an estimate of Eu²⁺'s light (r²SCAN+U ΔSCF and a learned potential's force constants, scaled to measurement) gives fluorite-type BaBr2 (Fm-3m) a Eu²⁺ 5d-4f PL energy (est.) of 3.11 eV.
r2SCAN meta-GGA predicts that the (011) facet of Ag1 Ca2 Pd2 (Immm) has an E_vac − EF of 3.04 eV.
Our DFT code (PBEsol) predicts that Si: the Si(001) surface with 1 Cl, 3 Ge and 2 Si added, structure 634335 has a net change in energy since the start of 0.86 eV.
Our DFT code (r²SCAN) gives silicon doped with 10^19.7 gallium atoms/cm³ and 10^19.3 phosphorus atoms/cm³ at a growth temperature of 1200 °C a log10 of the free hole concentration p in cm⁻³ of 19.48, a log₁₀(solubility/cm⁻³) of 20.53 and a dopant supersaturation of -0.253 eV.
Our DFT code (r²SCAN) gives niobium-doped WS2 containing 10 mol% MoS2, with a dopant concentration of 10^20.5 cm⁻³, after growth in 10^−2 bar of hydrogen at 800 °C and anion share 1 followed by annealing at 500 °C (remark: hydrogen from H2 or its compound with the anion, whichever gives it the lower chemical potential) a log10 of the free hole concentration p in cm⁻³ of 20.50, an acceptor energy level of 0.109 eV and a dopant supersaturation of 0.0265 eV.
r2SCAN meta-GGA predicts that CsSrF3 (R-3c) has an atomic volume of 21.4 Å³/atom.
r2SCAN meta-GGA gives Ge1 O8 Th3 (I-42m) an E_f of -3.53 eV atom⁻¹.
r2SCAN meta-GGA predicts that configuration 130232 of the In2O3 defect in the +2 charge state, with 2 In and 1 O removed and 1 Ga, 1 Sn and 1 H introduced has a net change in energy since the start of 0.14 eV.
r²SCAN+rVV10 predicts that the (110) facet of Pt1 Tl2 (Fm-3m) has an E_vac − EF of 4.25 eV.
r2SCAN meta-GGA gives In1 Lu3 Pt2 Y2 (I-42m) an atomic volume of 24.9 Å³/atom.
DFT (PBEsol) gives Ca2 Ge4 Mg4 Nd1 (Immm) (remark: 4f moments left out) a magnetization M of 0.00 μ_B/atom.
HSE06 hybrid DFT gives Na2CdS2 (P-4m2) a theoretical Eg^dir of 2.40 eV.
r2SCAN meta-GGA gives Ba1 O5 Ra2 Zr1 (P4/nmm) an atomic volume of 18.9 Å³/atom.
r2SCAN meta-GGA predicts that the (110) facet of La2 Pt1 Ru1 (Pm-3m) has a surface formation energy of 0.82 J/m^2.
r2SCAN meta-GGA predicts that Ba1 Pd5 (P6/mmm) has a D_calc of 9.58 g/cm3, an energy relative to competing phases of -15 meV/atom, a crystal binding energy relative to isolated atoms of 4.12 eV atom⁻¹ and a total density of states (TDOS) at EF of 0.91 per eV per atom. In experiments on Ba1 Pd5 (P6/mmm), the density is 9.66 g/cm³ (CaCu5 type, X-ray density, X-ray powder diffraction).
r2SCAN meta-GGA predicts that Pd3 Th1 (Pm-3m) has an atomic volume of 18.5 Å³/atom.
a fit to the RPA's screening (on r²SCAN's bands) predicts that Na3CH2Cl3 (Cmme) has a screening wave vector of 1.26 Å⁻¹.
Our DFT code (r²SCAN) gives Si grown at 1200 °C and doped with Ga to 10^19.8 cm⁻³ (remark: in holes, at the solubility limit) a log₁₀ of the upper limit on doping in cm⁻³ of 20.51.
VASP (PBEsol) predicts that GaP grown in a hydrogen ambient (10^−3.5 bar, 900 °C, anion share 0.8) with Be at a doping level of 10^18.1 cm⁻³ and given a post-growth anneal at 350 °C has a log10 of the free hole concentration p in cm⁻³ of 18.00, a log₁₀(compensating charge density/cm⁻³) of 14.74 and a dopant supersaturation of -0.752 eV.
r2SCAN meta-GGA gives the Vac_Ti^0 defect in Cu3Au-type TiPt3 a change in net magnetic moment per vacancy of 0.00 μB.
r2SCAN meta-GGA gives beta-BiB3O6 (P21/c) (no spin) a D_calc of 5.17 g/cm3 and a crystal binding energy relative to isolated atoms of 5.98 eV atom⁻¹. In experiments on BiB3O6 (α, C2), the density is 5.033 g/cm³ (single crystal).
r²SCAN+rVV10 gives monoclinic ScOF an E_f of -4.13 eV atom⁻¹.
PBEsol Born-Oppenheimer dynamics with relativistic knock-on kinematics predicts that ballistically displaced Zn in GaP subjected to −2% strain has a threshold electron beam energy for displacement damage of 166 keV.
r2SCAN meta-GGA predicts that La1 Mg1 Pt1 (P-62m) has a D_calc of 8.43 g/cm3, an energy relative to competing phases of -33 meV/atom, a crystal binding energy relative to isolated atoms of 4.73 eV atom⁻¹ and a total density of states (TDOS) at EF of 0.79 per eV per atom.
r2SCAN meta-GGA predicts that the (100) surface of ZnGa8As9 (I-4m2) has a surface formation energy of 0.73 J/m^2.
HSE06 hybrid DFT gives Br6 Rb2 Zr1 (Fm-3m) a theoretical Eg^dir of 3.77 eV.
r2SCAN meta-GGA gives tetragonal PbWO4 an E_f of -2.08 eV atom⁻¹. Measurements on it find a formation enthalpy of -268.1 kcal/mol, or -1.938 eV/atom (stolzite).
r²SCAN+rVV10 gives the (11-20) facet of B1 Cs1 N2 Rb2 (P63/mmc) a surface formation energy of 0.40 J/m^2.
r2SCAN meta-GGA predicts that the (103) facet of B1 Mn1 W1 (Pnma) has a surface formation energy of 3.31 J/m^2.
r²SCAN, with faces that a learned potential relaxed and DFT didn't gives Al1 B1 V1 (Cmcm) (face: (0 1 0)) an E_form of a 5 nm particle from MLFF-relaxed slabs not re-relaxed in DFT of -0.374 eV atom⁻¹.
r2SCAN meta-GGA gives Ca1 K2 O12 Sb4 (R-3) an atomic volume of 14.4 Å³/atom.
VASP (PBEsol) predicts that SnSe, doped with 10^19.04 cm⁻³ Ag, grown at 300 °C with anion share 1 has a log10 of the free hole concentration p in cm⁻³ of 19.56, an acceptor energy level of 0.00487 eV, a log₁₀(compensating charge density/cm⁻³) of 13.38 and a dopant supersaturation of -0.0129 eV.